First-principles data

Crystal	Symmetry	Functional	Result	expt.
rutile-type ZnF2	-	BEEF-vdW	elastic stiffness constant C33 168 GPa; elastic stiffness constant C44 31.5 GPa; elastic stiffness constant C66 69.1 GPa	C33 = 192.2 GPa, C44 = 39.5 GPa, C66 = 80.7 GPa
tetragonal ZrSiO4	I41/amd	optB86b-vdW	elastic stiffness constant C33 454 GPa; elastic stiffness constant C44 104 GPa; elastic stiffness constant C66 45.9 GPa	C33 = 489.3 GPa (zircon, single crystal, 298 K, nonmetamict), C44 = 113.1 GPa (single crystal, 295 K, adiabatic), C66 = 48.5 GPa (zircon, single crystal, set iii of three)
orthorhombic MgNaF3	Pnma	r2SCAN+D4	elastic stiffness constant C33 130 GPa; elastic stiffness constant C44 42.0 GPa; elastic stiffness constant C66 48.9 GPa	-
orthorhombic CrOCl	Pmmn	vdW-DF2	elastic stiffness constant C33 31.0 GPa; elastic stiffness constant C44 11.9 GPa; elastic stiffness constant C66 46.8 GPa	-
rock-salt CaO	Fm-3m	LAK	elastic stiffness constant C33 228 GPa; elastic stiffness constant C44 79.9 GPa; elastic stiffness constant C66 79.9 GPa	C44 = 81 GPa (single crystal, single-crystal ultrasonics)
rock-salt ZrC	-	r2SCAN0	elastic stiffness constant C33 501 GPa; elastic stiffness constant C44 185 GPa; elastic stiffness constant C66 185 GPa	C44 = 159.3 GPa (rock salt, single crystal)
hcp Zn	-	r2SCAN+D3	elastic stiffness constant C33 79.8 GPa; elastic stiffness constant C44 52.4 GPa; elastic stiffness constant C66 80.0 GPa	C33 = 63.5 GPa (hexagonal, single crystal, 298 K), C44 = 38.79 GPa (single crystal, 295 K), C66 = 67 GPa (hcp, single crystal, from (c11-c12)/2)
YAB (YAl3(BO3)4)	R32	rev-vdW-DF2	elastic stiffness constant C33 258 GPa; elastic stiffness constant C44 68.6 GPa; elastic stiffness constant C66 92.0 GPa	C33 = 270.9 GPa (295 K, ultrasonic pulse-echo), C44 = 74.9 GPa (295 K, ultrasonic pulse-echo)
rhombohedral Cr2O3	R-3c	DFT-r2SCAN	elastic stiffness constant C33 357 GPa; elastic stiffness constant C66 108 GPa	C33 = 362 GPa (eskolaite, 298 K)
AlB2-type MgB2	-	vdW-DF-cx	elastic stiffness constant C33 260 GPa; elastic stiffness constant C44 73.3 GPa; elastic stiffness constant C66 182 GPa	-
cubic CoS2	Pa-3	DFT-r2SCAN	elastic stiffness constant C33 182 GPa	-
jacobsite (Fe2MnO4)	-	BLYP	elastic stiffness constant C33 192 GPa; elastic stiffness constant C44 69.2 GPa; elastic stiffness constant C66 69.2 GPa	-
perovskite TiEuO3	Pm-3m	BEEF-vdW	elastic stiffness constant C33 312 GPa; elastic stiffness constant C44 97.5 GPa; elastic stiffness constant C66 97.5 GPa	C44 = 116.3 GPa (cubic perovskite, single crystal, 288 K, resonant ultrasound spectroscopy)
TbVO4	I41/amd	r2SCANh	elastic stiffness constant C33 338 GPa; elastic stiffness constant C44 50.4 GPa; elastic stiffness constant C66 16.9 GPa	C66 = 13.1 GPa
hexagonal WB4	P63/mmc	BEEF-vdW	elastic stiffness constant C33 964 GPa; elastic stiffness constant C44 152 GPa; elastic stiffness constant C66 220 GPa	-
tetragonal zircon VBiO4	I41/amd	optB88-vdW	elastic stiffness constant C33 265 GPa; elastic stiffness constant C44 35.1 GPa; elastic stiffness constant C66 8.5 GPa	-
Pb	Fm-3m	BLYP	elastic stiffness constant C33 38.1 GPa; elastic stiffness constant C44 11.2 GPa; elastic stiffness constant C66 11.2 GPa	C44 = 14.98 GPa (fcc, single crystal, 296 K, adiabatic)
CuCrO2	R-3m	revPBE	elastic stiffness constant C33 410 GPa; elastic stiffness constant C44 31.9 GPa; elastic stiffness constant C66 62.4 GPa	C33 = 470 GPa (experimental value quoted from Aktas et al.)
1T-VSe2	-	rev-vdW-DF2	elastic stiffness constant C33 42.4 GPa; elastic stiffness constant C44 17.1 GPa; elastic stiffness constant C66 53.6 GPa	-
rock-salt RbF	-	r2SCAN+D4	elastic stiffness constant C33 66.9 GPa; elastic stiffness constant C44 9.1 GPa; elastic stiffness constant C66 9.1 GPa	C44 = 9.52 GPa (NaCl structure, single crystal, adiabatic, extrapolated to 0 K)
hcp Y	P63/mmc	DFT-PBE	elastic stiffness constant C33 80.9 GPa; elastic stiffness constant C44 25.3 GPa; elastic stiffness constant C66 26.1 GPa	C33 = 76.9 GPa (hexagonal, single crystal, 298 K, adiabatic), C44 = 23.82 GPa (hcp, single crystal, 350 K), C66 = 24.7 GPa
2H-SnS2	-	r2SCAN+rVV10	elastic stiffness constant C33 28.3 GPa; elastic stiffness constant C44 9.1 GPa; elastic stiffness constant C66 49.8 GPa	C33 = 39 GPa (2H (also labelled 1T), trigonal berndtite, single crystal, 295 K, rho*v_L^2 from time-domain Brillouin scattering velocity)
carobbiite (KF)	-	optB88-vdW	elastic stiffness constant C33 79.6 GPa; elastic stiffness constant C44 12.5 GPa; elastic stiffness constant C66 12.5 GPa	C44 = 12.5 GPa (cubic, single crystal, 298 K)
wurtzite ZnS	P63mc	RPBE	elastic stiffness constant C33 123 GPa; elastic stiffness constant C44 26.9 GPa; elastic stiffness constant C66 30.9 GPa	C33 = 140 GPa (single crystal, ultrasonic), C44 = 28.6 GPa, C66 = 32.4 GPa
rutile GeO2	-	r2SCANh	elastic stiffness constant C33 615 GPa; elastic stiffness constant C44 165 GPa; elastic stiffness constant C66 272 GPa	C33 = 599.4 GPa (rutile structure, 298 K), C44 = 161.5 GPa (single crystal, ultrasonics), C66 = 258.4 GPa (rutile structure, 298 K)
HfGeO4	I41/a	optB88-vdW	elastic stiffness constant C33 325 GPa; elastic stiffness constant C44 78.8 GPa; elastic stiffness constant C66 102 GPa	-
titanite-type CaSi2O5	-	rVV10	elastic stiffness constant C33 344 GPa; elastic stiffness constant C44 22.9 GPa; elastic stiffness constant C66 85.4 GPa	-
CoF2	P42/mnm	BEEF-vdW	elastic stiffness constant C33 167 GPa; elastic stiffness constant C44 33.1 GPa; elastic stiffness constant C66 73.1 GPa	-
colquiriite AlCaLiF6	-	DFT-PBE	elastic stiffness constant C33 102 GPa; elastic stiffness constant C44 45.6 GPa; elastic stiffness constant C66 35.5 GPa	-
paraelectric CsH2PO4	-	vdW-DF2	elastic stiffness constant C33 37.8 GPa; elastic stiffness constant C44 9.5 GPa; elastic stiffness constant C66 9.1 GPa	-
CsCl-type AlRu	-	DFT-r2SCAN	elastic stiffness constant C33 347 GPa; elastic stiffness constant C44 134 GPa; elastic stiffness constant C66 134 GPa	-
cubic NdB6	Pm-3m	MS2	elastic stiffness constant C33 497 GPa; elastic stiffness constant C44 68.7 GPa; elastic stiffness constant C66 68.7 GPa	C44 = 59 GPa (single crystal, 200 K, ultrasonic)